Calculated properties

According to HSE, SrPaF$_{6}$ [Fm-3m] has a calculated minimum direct band gap of 3.32 eV.
According to r2SCAN+rVV10, orthorhombic Ba$_{2}$SiP$_{4}$ has a formation energy per atom of -0.96 eV/atom.
At the r²SCAN level, Na2EuF6 [Amm2] shows an energy above the convex hull of 38 meV/atom, an atomisation energy per atom of 4.15 eV/atom and a mass per unit volume of 4.73 g/cm3.
According to r2SCAN+U, Ba$_{2}$Ac$_{2}$Mn$_{4}$O$_{11}$ [Cmmm] has a mean atomic volume of 13.4 A^3/atom.
At the r2SCAN+U level, ZnNiAl4O8 [R3m] shows a net magnetic moment μ of 0.00 μB per atom.
At the r2SCAN+rVV10 level, Cs$_{2}$CrS$_{4}$ [Pnma] shows a principal EFG component V$_{zz}$ at the Cr site of -0.39 ×10²¹ V/m², an asymmetry parameter η of the Cr EFG tensor of 0.30, a Cr quadrupolar coupling constant C$_{Q}$ (absolute value) of 1.40 MHz and a highest-frequency Cr NQR line of 0.711 MHz.
According to r2SCAN shifted to the HSE06 gap, scheelite TmVO$_{4}$ has a long-wavelength refractive index of 2.18, an ε$_{inf}$ of 4.77, an optical constant n at 589 nm of 2.25, a birefringence in the long-wavelength limit of 0.130, a 589 nm birefringence of 0.145 and a V-number of 24.
According to r²SCAN, ordered Hf$_{0.75}$Ti$_{0.25}$Zn$_{3}$ [P4/mmm] has a D(E$_{F}$) of 0.56 per eV per atom.
According to r2SCAN + SOC, BaSbF$_{7}$ [P-1] has a valence-band spin splitting Δ$_{v}$ of 0.00 meV, a valence-band spin-splitting constant of 0.00 eV Å, a spin splitting of the conduction band of 0.00 meV and a conduction-band spin-splitting coefficient α of 0.00 eV Å.
At the r2SCAN+U level, CsMgNpF6 [Imma] shows a principal EFG component V$_{zz}$ at the Cs site of 6.05 ×10²¹ V/m², an asymmetry parameter η of the Cs EFG tensor of 0.92, a Cs quadrupolar coupling constant C$_{Q}$ (absolute value) of 0.502 MHz, a highest-frequency Cs NQR line of 0.098 MHz, a principal EFG component V$_{zz}$ at the Mg site of 1.58 ×10²¹ V/m² and an asymmetry parameter η of the Mg EFG tensor of 0.24.
At the r²SCAN level, the 99Ru nuclear gamma resonance (NGR) spectrum of Ta$_{5}$VRu$_{6}$ [Immm] shows a ⟨δ⟩ relative to Ru metal of 0.01 mm/s.
At the r2SCAN+U+rVV10 level, CsNiCl$_{3}$ [P6$_{3}$/mmc] shows a pressure derivative of the band gap of -34.7 meV/GPa, a calculated derivative of the band gap with respect to ln V of 0.78 eV, a calculated volume deformation potential of the minimum direct band gap of 0.68 eV, a logarithmic volume derivative of the magnetic moment of 0.03 and a B of 22.4 GPa. Experimentally, CsNiCl3 (P63/mmc) has a bulk modulus of 22 GPa (295 K, from ultrasonic elastic constants).